Computed values

Ga3AlP2Sb2 [R3m] was studied in rev-vdW-DF2 (remark: doubtful: it includes the strain energy of another functional's geometry), where its heat of formation equals -0.21 eV atom⁻¹.
Cs2K3NaH4F2 [C2] was studied in HSE, where its calculated band-gap energy equals 4.21 eV.
SnTaGe2 [P3m1] was studied in revTPSS, where its DOS within ~0.4 eV of EF equals 0.517 states/eV per atom.
Within GGA-PBEsol, AlB2-type YSi2 (+2.4% shear strain between [0001] and [1-100]) is found to have a DOS within ~0.2 eV of EF of 0.577 states/eV per atom, a Fermi velocity averaged over the Fermi surface of 6.969 10⁵ m/s, a strain energy Es of 1.601 meV per atom and a shear stress of 1.206 GPa.
Within GGA-PBEsol, SrIn2P2 [R-3m] is found to have a calculated smallest valence-to-conduction band gap at the same k-point of 0.226 eV.
SrZn2GaSi [I4mm] was studied in MACE-MPA-0 (machine-learned potential), where its heat of formation equals -0.36 eV atom⁻¹.
Within HSE06+D3(BJ), LuBrI2 [P21/m] is found to have a volume of 34.3 Å³ per atom.
Within r²SCAN, Bi6WO12 [R-3] (+3% shear strain between [1-100] and [11-20]) is found to have a strain energy Es of 1.215 meV per atom and a shear stress of 0.827 GPa.
Within MACE-MPA-0 (machine-learned potential), Zr2CO [P4/mmm] is found to have a maximum phonon frequency at Γ (simulation cell) of 457.5 1/cm.
SrSnSe2 [Cm] was studied in HSE, where its volume equals 29.9 Å³ per atom.
Within GGA-PBEsol, LaAl3 [R-3m] is found to have a volume of 21.5 Å³ per atom.
LiLuPdSn [F-43m] was studied in HSE, where its heat of formation equals -0.92 eV atom⁻¹.
Within r2SCAN+SOC, YScSn2 [Pm] is found to have a DOS within ~0.4 eV of EF of 0.549 states/eV per atom.
SrCu3SO3 [Pm] was studied in r²SCAN, where its DOS within ~0.4 eV of EF equals 0.283 states/eV per atom and its maximum phonon frequency at Γ (simulation cell) equals 535.3 1/cm.
Within r2SCAN+SOC, K2HgSiSe4 [I-42m] is found to have a heat of formation of -0.91 eV atom⁻¹.
Mo3Al5 [Cmmm] (on the lattice of Ta3Al5) was studied in DFT-LDA, where its DOS within ~0.2 eV of EF equals 0.832 states/eV per atom.
HfTiS4 [P-3m1] (+1.2% biaxial strain in the (0001) plane) was studied in SCAN+rVV10, where its volume equals 21.3 Å³ per atom.
CsClF6 [R-3m] (-2% uniaxial strain along [11-20]) was studied in r²SCAN, where its calculated density equals 3.293 g/cm³, its mean NN distance equals 1.973 Å, its shortest Cl–neighbor distance in the first coordination shell equals 1.794 Å and its longest center-to-vertex distance in the Cl coordination polyhedron equals 1.800 Å.
Within AM05, MoCu3 [Pmmn] is found to have a DOS within ~0.2 eV of EF of 0.860 states/eV per atom.
K2CdZnF6 [Fm-3m] was studied in HSE, where its heat of formation equals -2.63 eV atom⁻¹.
CaCu2 [Imma] was studied in SG4, where its volume equals 17.9 Å³ per atom.
Within HISS+SOC, Ba2ZnO2Br2 [C2/m] is found to have a polycrystalline shear wave velocity of 1.891 km s⁻¹ and a Debye temperature from elastic wave velocities of 215.2 K.
Within GGA-PBEsol, HfMoV4 [F-43m] (remark: without LO-TO splitting) is found to have a highest optical phonon frequency at Γ of 357 1/cm.
wurtzite GaN (+2.4% uniaxial strain along [1-100]) was studied in PBEsol+D3, where its volume equals 11.5 Å³ per atom. As measured, unstrained GaN (P63mc) has a volume of 11.52 Å³/atom (diffraction).
Pt3CuAl2 [P3m1] (+3.6% biaxial strain in the (0001) plane) was studied in rMS-RPBEl, where its DOS within ~0.2 eV of EF equals 0.512 states/eV per atom, its strain energy Es equals 28.18 meV per atom and its ⟨σ∥⟩ (tension positive) equals 8.112 GPa.
Ca2RhCuGa [Imm2] was studied in HSE, where its lowest zone-center optical phonon frequency (negative if imaginary) equals 104.0 1/cm.
Within PET-OMAD-S (machine-learned potential), TaWGe [P4/nmm] is found to have a volume of 16.1 Å³ per atom.
Within B3LYP, CdI2-type HfS2 (at 3 GPa) is found to have a calculated band-gap energy of 2.05 eV. When HfS2 (P-3m1) at ambient pressure is measured, the band gap is 1.96 eV (indirect).
TiTaGaC [P-3m1] (on the lattice of HfTaGaC) was studied in r²SCAN, where its DOS within ~0.2 eV of EF equals 0.321 states/eV per atom.
Within LAK, Ca3La3As2PS3 [Cm] (remark: doubtful: it includes the strain energy of another functional's geometry) is found to have a formation energy referenced to the R3m phases of CaLaAsS and CaLaPS of 1.200 meV per atom.
Within GGA-PBEsol, double perovskite Sr2AlTaO6 [Fm-3m] (at 8 GPa) is found to have a lowest zone-center optical phonon frequency (negative if imaginary) of -56.71 1/cm.
Within GGA-PBEsol, SrMg2N2 [P-3m1] (-0.75% uniaxial strain along [1-100]) is found to have a volume of 14.2 Å³ per atom.